Simulation summary

Formula & Space group & Case & Functional & Result & observed \\
\hline
MoSSe & P63mc & - & PBE+D3(BJ) & unit cell dimension a 3.210 Å; unit cell dimension c 12.36 Å; calculated density 6.233 g cm⁻³; average nearest-neighbour interatomic distance 2.443 Å; average layer spacing d$_{avg}$ 6.178 Å & - \\
NaBiTi2O6 & R3 & In substituting for Ti (3-fold site), 1 in 8 & r²SCAN & unit cell dimension a 5.479 Å; unit cell dimension c 13.88 Å; mean distance between the dopant and its 3 nearest neighbours 2.093 Å; per-atom volume change ΔV/V$_0$ 2.356 % & - \\
TiTaSi$_4$ & C2 & substitutional Mo on the Ti site (Mo$_\text{Ti}$), on 1 of 5 sublattice sites & r²SCAN & unit cell dimension a 3.526 Å; b-axis length 13.84 Å; unit cell dimension c 3.564 Å; mean distance between the dopant and its 10 nearest neighbours 2.652 Å; per-atom volume change ΔV/V$_0$ 0.227 % & - \\
Cd$_5$HgS$_6$ & P3m1 & - & GGA-PBEsol & unit cell dimension a 4.130 Å; unit cell dimension c 20.16 Å & - \\
InGa$_2$Al$_2$N$_5$ & Cm & - & GGA-PBEsol & unit cell dimension a 16.76 Å; b-axis length 3.204 Å; unit cell dimension c 4.530 Å & - \\
TiVGe2 & Pmm2 & - & GGA-PBEsol & unit cell dimension a 2.903 Å; b-axis length 4.086 Å; unit cell dimension c 4.998 Å; calculated density 6.835 g cm⁻³; average nearest-neighbour interatomic distance 2.629 Å; mean bond length at the Ge site for 12-fold coordination 2.767 Å & - \\
YAlO$_3$ & R32 & - & GGA-PBE & unit cell dimension a 5.379 Å; unit cell dimension c 13.94 Å & - \\
MgIn$_2$S$_4$ & I4$_1$/amd & substitutional Se on the S site (Se$_\text{S}$), on 1 of 16 sublattice sites & GGA-PBEsol & unit cell dimension a 7.634 Å; unit cell dimension c 10.78 Å; mean distance between the dopant and its 4 nearest neighbours 2.666 Å; per-atom volume change ΔV/V$_0$ 0.921 % & - \\
cubic KCuF$_3$ & - & substitutional Au on the Cu site (Au$_\text{Cu}$), Au doping level: 25% & GGA-PBEsol & unit cell dimension a 4.102 Å; mean distance between the dopant and its 6 nearest neighbours 2.188 Å; per-atom volume change ΔV/V$_0$ 8.288 % & - \\
K$_3$Cl$_2$Br & P$\bar{6}$m2 & - & GGA-PBE & unit cell dimension a 4.442 Å; unit cell dimension c 11.91 Å & - \\
rock-salt LaAs & - & - & GGA-PBEsol & unit cell dimension a 6.111 Å & a = 6.167 Å \\
tetragonal BiOBr & P4/nmm & - & PBE+D3(BJ) & unit cell dimension a 3.936 Å; unit cell dimension c 8.113 Å; calculated density 8.055 g cm⁻³; average nearest-neighbour interatomic distance 2.620 Å; mean bond length at the Br site for 18-fold coordination 3.626 Å & a = 3.915, c = 8.076 Å (tetragonal), density 8.082 g/cm³ (tetragonal, 288 K) \\
ZrTiGe$_2$Si$_2$ & C2 & - & GGA-PBE & unit cell dimension a 5.074 Å; b-axis length 8.686 Å; unit cell dimension c 5.132 Å; calculated density 5.747 g cm⁻³; average nearest-neighbour interatomic distance 2.655 Å; ∠(a, c) of the conventional cell 119.5 degrees & - \\
monoclinic InGaO3 & C2/m & - & GGA-PBE & unit cell dimension a 13.20 Å; b-axis length 3.265 Å; unit cell dimension c 6.087 Å & - \\
Sn$_3$SiO$_8$ & R$\bar{3}$ & - & GGA-PBE & unit cell dimension a 6.977 Å; unit cell dimension c 8.916 Å & - \\
Ba$_3$ZrSn$_2$O$_9$ & P4/mmm & - & GGA-PBEsol & unit cell dimension a 4.153 Å; unit cell dimension c 12.38 Å & - \\